formula & symmetry & case & experiment & method & remark & result \\
\hline
Pd2NiIn & P4/mmm & - & - & HSE06 hybrid DFT & - & incompressibility 145 GPa \\
LaAgTiO4 & P4/nmm & - & volume 13.31 Å³/atom (diffraction) & DFT (PBEsol) & - & cell volume per atom 13.1 A^3/atom \\
ZrV2SeS5 & Cm & - & - & rev-vdW-DF2 & - & cell volume per atom 19.2 A^3/atom \\
tetragonal CuScZr & P4/nmm & - & - & DFT (PBEsol) & - & DOS within ~0.2 eV of E$_{F}$ 1.204 states/eV per atom \\
orthorhombic SNF$_{3}$ & Pnma & under 6 GPa & - & r2SCAN meta-GGA & - & reciprocal of the direction-averaged inverse hole effective mass 2.108 m_e \\
Ga2SiGeO6 & P31m & at 3 GPa & - & HSE06 hybrid DFT & - & effective mass of electrons 0.34 m_e \\
Lu5BiTe4 & Immm & on the lattice of Lu5BiSe4 & - & HSE06 hybrid DFT & doubtful & DOS within ~0.2 eV of E$_{F}$ 0.343 states/eV per atom \\
tetragonal Pd$_{5}$MnLi$_{4}$ & P4/mmm & - & - & PBEsol+DMFT & not the ground state & largest screened d-shell local moment in the paramagnetic phase 4.008 μB; largest instantaneous d-electron local moment 4.086 μB \\